crystal  space group  case  experiment  theory  result
tetragonal Cd₄S₂TeSe  I-42m  -  -  GGA-PBEsol  average electron effective mass 0.07 m_0
hexagonal HfTi₂  P-6m2  (11-20) surface plane, 7.0 Å film  -  PW91  N(E) within ~0.2 eV of E_F 1.806 states/eV per atom
LiNi2Sn  Fm-3m  -  volume = 13.25 Å³/atom (diffraction)  r²SCAN  V/N 13.1 Å³ per atom
In5P2As3  Cm  Pb substituting for In (next to 3 As and 1 P), 1 in 15  -  GGA-PBEsol  calculated energy gap between occupied and unoccupied states 0.000 eV